Mo13 Ta3 in Pm-3m, #221
functional: DFT (PBEsol)
volume: 15.7 Å³ per atom

Hf1 Nb1 Ta1 in P3m1, #156
functional: PET-OMAD-S (machine-learned potential)
volume: 18.7 Å³ per atom

Li1 Mg1 Na1 Te2 in Cm, #8
functional: PET-MAD-S 1.6+D3(BJ) (machine-learned potential)
volume: 27.1 Å³ per atom

As1 Bi1 P4 Y6 in C2/m, #12
functional: r2SCAN meta-GGA
volume: 24.6 Å³ per atom

Al1 As1 B2 In1 Sb3 in Cm, #8
functional: rev-vdW-DF2
volume: 23.4 Å³ per atom

CaMg5Se6 in P31m
functional: DFT (PBEsol)
volume: 27.3 Å³ per atom

Co1 Ir4 Pt3 Sr8 in R3m, #160
functional: SevenNet-l3i5 (machine-learned potential)
volume: 34.1 Å³ per atom

Sr4In2Au6SnGe7 in I-42m
functional: HSE06 hybrid DFT
volume: 22.6 Å³ per atom

ScTa2VRu4 in P4/mmm
functional: r2SCAN meta-GGA
volume: 15.3 Å³ per atom

chalcopyrite copper gallium diselenide
functional: SevenNet-0+D3(BJ) (machine-learned potential)
volume: 21.7 Å³ per atom
expt.: volume 21.76 Å³/atom (293 K, diffraction)

Al9 Ti2 W1 in Fmmm, #69
functional: PET-OMAD-S (machine-learned potential)
volume: 15.2 Å³ per atom

HfSi in Fm-3m
functional: r2SCAN meta-GGA
volume: 19.0 Å³ per atom
expt.: HfSi (Pnma): volume 16.97 Å³/atom (diffraction)

Cu2 Hf1 S1 Se2 in P2_1/m, #11
functional: DFT (PBEsol)
volume: 19.3 Å³ per atom

Cu4 Pd1 Pt5 in P2/m, #10
functional: HISS
volume: 13.9 Å³ per atom

Ba2 Ir2 O3 S1 in Pm, #6
functional: vdW-DF-cx
volume: 18.7 Å³ per atom

Ni5Au in Cmmm
functional: HSE06 hybrid DFT
remark: doubtful: the cell isn't fully relaxed
volume: 12.4 Å³ per atom

VW in Fd-3m
functional: r2SCAN meta-GGA
volume: 14.6 Å³ per atom

WCl4 (tungsten tetrachloride) in C2/m, #12
functional: DFT-LDA
volume: 20.1 Å³ per atom

La1 N1 Rh1 Si1 in P4/nmm, #129
functional: DFT (PBEsol)
volume: 16.1 Å³ per atom

Au1 Pt1 W1 in P4/nmm, #129
functional: r2SCAN meta-GGA
volume: 16.2 Å³ per atom

Cu4Al2InBS8 in C2
functional: PET-OMAD-S (machine-learned potential)
volume: 17.5 Å³ per atom

Br6 Cs2 Dy1 Li1 in P4/mmm, #123
functional: PET-OMat-S (machine-learned potential)
volume: 35.9 Å³ per atom

Ga1 Hf3 Sb2 Zr3 in P-62m, #189
functional: PET-OMat-S (machine-learned potential)
volume: 21.7 Å³ per atom

As1 Cl1 Se1 in P2_1/m, #11
functional: r2SCAN+D3(BJ)
volume: 24.5 Å³ per atom